Computed values

Ba2SrGa2 (space group P-3m1)
functional: DFT (LDA)
density of states within about 0.2 eV of the Fermi energy: 0.825 states/eV per atom

α-SnS (space group Pnma), +2% uniaxial strain along [001]
functional: HISS
calculated lowest direct band-gap energy E_dir: 1.984 eV
experimental value: unstrained SnS (orthorhombic, Pnma): smallest direct gap = 1.3 eV (bulk)

Sn3S2Se2Te2 (space group P3m1), on the lattice of Pt3S2Se2Te2
functional: r²SCAN+D3(BJ)
softest optical mode frequency at q = 0 (negative if unstable): 46.51 cm-1

ZnSiN2 (space group I-42d), +2.4% biaxial strain in the (001) plane
functional: DFT-HSE06
calculated lowest direct band-gap energy E_dir: 4.640 eV

BaSeBr (space group Immm), on the lattice of BaSeI
functional: PBE0
calculated band gap: 3.72 eV

Li2SrBr4 (space group C2/m)
functional: HSE06+BSE
EB of the lowest-lying direct exciton: 0.677 eV
lowest bright exciton energy: 5.142 eV
BSE refractive index at 589 nm: 1.852

FrBiF6 (space group R-3)
functional: SOGGA
calculated band gap: 3.08 eV

ordered Cs1.5Li1.5P (space group R-3m), on the lattice of Cs3Li3As2
functional: DFT-PBEsol
remark: without LO-TO splitting
highest-frequency Γ mode without LO–TO splitting: 491 cm-1

Ni4GaAs3 (space group P-6m2)
functional: DFT-r2SCAN
density of states within about 0.2 eV of the Fermi energy: 0.532 states/eV per atom

Ta4MnCo (space group I422)
functional: PET-OMat-S (machine-learned potential)
C44: 64.12 GPa
isotropic Poisson ratio (VRH): 0.380
longitudinal acoustic velocity (polycrystalline average): 4.364 km/s
polycrystalline shear wave velocity: 1.923 km/s
Debye temperature from elastic constants: 257.5 K

ordered Al0.5Ga0.5N (space group R3m)
functional: B1WC
calculated band gap: 3.80 eV

Hf2MnVPt4 (space group Cmmm), on the lattice of Mo2MnVPt4
functional: DFT-r2SCAN
remark: without LO-TO splitting
highest-frequency Γ mode without LO–TO splitting: 269 cm-1

Ge4Se2STe (space group Cmmm)
functional: DFT-PBEsol
compression modulus: 64 GPa

In4BSb5 (space group Imm2)
functional: optB88-vdW
density of states within about 0.2 eV of the Fermi energy: 0.055 states/eV per atom

ordered TlI0.5Cl0.5 (space group Amm2)
functional: r²SCAN+rVV10
remark: without LO-TO splitting
highest-frequency Γ mode without LO–TO splitting: 105 cm-1

InBP2 (space group R3m)
functional: DFT-PBEsol
Debye temperature from elastic constants: 397.5 K

Rb2AuF (space group R-3m)
functional: GAM
calculated band gap: 1.47 eV

Sr2CoAuP (space group P4/mmm)
functional: PET-OMat-S (machine-learned potential)
compression modulus: 43 GPa

MoIr (space group P4/mmm)
functional: DFT-PBEsol
density of states within about 0.2 eV of the Fermi energy: 0.525 states/eV per atom
Fermi velocity averaged over the Fermi surface: 7.244 10⁵ m/s
Drude ħω_p (rms average over x, y and z): 7.590 eV
unscreened plasma energy in the basal plane: 7.826 eV
intraband plasma frequency ωp (E ∥ c): 7.093 eV
⟨ρλ⟩ (orientational average): 7.308 10⁻¹⁶ Ω m²

SrNiF6 (space group R-3m), at 12 GPa
functional: DFT-r2SCAN
calculated lowest direct band-gap energy E_dir: 2.173 eV

Rh2PdZn3 (space group P4/mmm), at 4 GPa
functional: DFT-r2SCAN
ΔV/V: -2.066 %

α-Ti, -2.4% biaxial strain in the (10-10) plane
functional: DFT-HSE06
density of states within about 0.2 eV of the Fermi energy: 0.590 states/eV per atom
Fermi velocity averaged over the Fermi surface: 4.222 10⁵ m/s
ΔE vs. the undeformed cell: 13.40 meV/atom
average of the two in-plane principal stresses (tension taken as positive): -5.553 GPa

Al5C3N (space group P63mc), +1% biaxial strain in the (0001) plane
functional: DFT-r2SCAN
ΔE vs. the undeformed cell: 3.118 meV/atom
average of the two in-plane principal stresses (tension taken as positive): 4.336 GPa

ordered PbS0.5Se0.5 (space group C2/m), -3% biaxial strain in the (001) plane, other dimensions held
functional: DFT-HSE06
calculated band gap: 0.41 eV
experimental value: unstrained PbS0.5Se0.5 (alloy, Fm-3m): band gap = 0.33 eV (300 K)

Sc2InAl2N5 (space group R3m)
functional: DFT (LDA)
calculated lowest direct band-gap energy E_dir: 1.563 eV

YV2Al4 (space group I4/mmm), on the lattice of YNb2Al4
functional: DFT-PBEsol
phonon-limited basal-plane resistivity at 300 K: 40.54 uOhm cm
phonon-induced electrical resistivity in the c direction at 300 K: 43.20 uOhm cm
total EPC strength λ: 0.345
electronic MFP λe (T = 300 K): 4.925 nm

LaY2Cu3O6 (space group C2/m)
functional: DFT-r2SCAN
remark: doubtful
hole effective mass mh* harmonically averaged over directions: 2.569 m_0

GaAl5N5P (space group P3m1), +1% biaxial strain in the (0001) plane
functional: HSE12
density of states within about 0.4 eV of the Fermi energy: 0.030 states/eV per atom

ZnBr3 (space group C2)
functional: HSE12
remark: without LO-TO splitting
highest-frequency Γ mode without LO–TO splitting: 223 cm-1

L12 Pt3Ni (space group Pm-3m), +2.25% shear strain between [110] and [001]
functional: vdW-DF-C09
total magnetic moment per atom: 0.31 Bohr magnetons per atom

Hf2Ti3ZrN6 (space group P-3m1)
functional: DFT-PBEsol
atomic volume: 10.5 Å3/atom

Ca2LaTaO6 (space group R-3), -0.8% biaxial strain in the (0001) plane
functional: DFT-r2SCAN
static k value: 28.4
experimental value: unstrained Ca(La0.5Ta0.5)O3 (alloy, perovskite, P21/c): static permittivity = 23 (ceramic, microwave frequency)